Measurements on CsLiMoO4 (F-43m) find an electronic permittivity of 2.47 (from refractive indices by prism coupling, on a single crystal). Within r2SCAN shifted to the HSE06 gap, CsLiMoO4 [P63] is found to have a refractive index in the long-wavelength limit of 1.74, an electronic part of the relative permittivity (ε_el) of 3.04, a refractive index at a wavelength of 589 nm of 1.77, an optical anisotropy Δn in the long-wavelength limit of 0.002, a birefringence at a wavelength of 589 nm of 0.002 and an Abbe coefficient of 35.